Task: estimate the LDA result for cadmium orthosilicate (#121).
Answer: volume per atom 14.7 Å³ per atom

Q: What does HSE give for FePSe (#31)?
A: The volume per atom is 14.8 Å³ per atom.

Task: estimate the PET-OMAD-S (machine-learned potential) result for Ca2N2Cl (C2/c).
Answer: volume per atom 16.5 Å³ per atom

Task: estimate the r²SCAN result for K2MgGeSe3S (#8).
Answer: volume per atom 26.4 Å³ per atom

Task: estimate the SevenNet-l3i5 (machine-learned potential) result for Cu2ZnGeTeSe3 (#1).
Answer: volume per atom 23.8 Å³ per atom

Task: estimate the r²SCAN result for Zn2HfO4 (C2/m) (+1% biaxial strain in the (010) plane).
Answer: volume per atom 12.9 Å³ per atom

Task: estimate the PET-OMat-S (machine-learned potential) result for InGa3Al2P6 (#156).
Answer: volume per atom 21.8 Å³ per atom

Q: What does HSE give for PtPd2 (#63)?
A: The volume per atom is 14.9 Å³ per atom.

Q: What does r²SCAN give for AgZn2InO4 (#121) (-1% strain applied along the [110] axis)?
A: The volume per atom is 13.7 Å³ per atom.

Q: What does TM give for Cu2CdSiSSe3 (Cm) (+0.8% uniaxial strain along [100])?
A: The volume per atom is 21.2 Å³ per atom.

Q: What does PET-OMAD-S (machine-learned potential) give for gallium oxide (#148)?
A: The volume per atom is 10.2 Å³ per atom.
Experiment gives Ga2O3 (C2/m) a volume of 10.44 Å³/atom (273 K, diffraction).

Q: What does LDA give for YScAl2N4 (#12)?
A: The volume per atom is 10.4 Å³ per atom.